How well do first-principles methods describe wurtzite ZnO?

### Electron mobility at 300 K
| source | value | notes |
|---|---|---|
| PBEsol on HSE06 bands + SOC | 313.4 cm²/(V s) | calculated |
| AMSET in r²SCAN | 363 cm²/(V s) | calculated |
| lab | 200 cm²/(V s) | adamantine, 300 K, Hall mobility |
| lab | 205 cm²/(V s) | 298 K, Hall mobility |
| lab | 190 cm²/(V s) | 9e+16 carriers per cm³, 298 K, Hall mobility, n-type, before plasma treatment, van der Pauw |

### C13
| source | value | notes |
|---|---|---|
| optB86b-vdW | 102 GPa | calculated |
| B3LYP | 93.3 GPa | calculated |
| r²SCAN+rVV10 | 119 GPa | calculated |
| revTPSS | 111 GPa | calculated |
| AM05 | 103 GPa | calculated |
| HSE06 hybrid DFT | 104 GPa | calculated |
| MS2 | 116 GPa | calculated |
| DFT-LDA | 123.5 GPa | calculated |
| DFT (PBE) | 93.03 GPa | calculated |
| PET-OMat-S (machine-learned potential) | 89.93 GPa | calculated |
| r2SCAN meta-GGA | 113 GPa | calculated |
| vdW-DF-cx | 106 GPa | calculated |
| SevenNet-0 (machine-learned potential) | 98.31 GPa | calculated |
| DFT (PBEsol) | 110.3 GPa | calculated |
| lab | 105 GPa | wurtzite |
| lab | 106.1 GPa | wurtzite, 298 K |
| lab | 105.1 GPa | single crystal, 300 K |

### Formation energy
| source | value | notes |
|---|---|---|
| revTPSS | -1.351 eV/atom | calculated |
| PW91 | -1.51 eV/atom | calculated |
| r²SCAN+rVV10 | -1.665 eV/atom | calculated |
| r2SCAN meta-GGA | -1.636 eV/atom | calculated |
| vdW-DF-cx | -1.503 eV/atom | calculated |
| DFT-LDA | -1.723 eV/atom | calculated |
| PBE0 | -1.555 eV/atom | calculated |
| PBEsol+D3(BJ) | -1.548 eV/atom | calculated |
| DFT (PBE) | -1.425 eV/atom | calculated |
| HSEsol | -1.596 eV/atom | calculated |
| HSE06 hybrid DFT | -1.543 eV/atom | calculated |
| DFT (PBEsol) | -1.489 eV/atom | calculated |
| PBE+D3(BJ) | -1.448 eV/atom | calculated |
| RPBE | -1.338 eV/atom | calculated |
| lab | -348.3 kJ/mol, or -1.805 eV/atom | formation enthalpy, zincite, 298 K |
| lab | -348.28 kJ/mol, or -1.8048 eV/atom | formation enthalpy, zincite, 298 K |